DFT results

Calculations on MoSSe (P63mc, No. 186) with GFN1-xTB (tight binding) (remark: doubtful: it relaxed to a cell whose proportions differ from the given one's by over 8%) yield a computed maximum gap around the Fermi energy of 1.075 eV and a computed occupied-unoccupied gap of 1.075 eV. Measurements on MoSSe (Janus 1H monolayer, P3m1) find an optical gap of 1.75 eV (monolayer, 77 K, photoluminescence).
Calculations on In2AlGa2As4Sb (Cm) with r2SCAN+D3(BJ) (remark: doubtful: it includes the strain energy of another functional's geometry) yield a formation energy per atom of -0.4 eV/atom.
Calculations on YB2C2 (101) (P4/mbm, No. 127) (10.2 Å thick film) with DFT (r2SCAN) yield a workfunction of 3.4 eV.
Calculations on MgSnBi2 (R3m, No. 160) with AM05 yield a density of states within about 0.2 eV of the Fermi energy of 0.208 states/eV per atom and a Fermi-surface average of vF of 4.019 10⁵ m/s.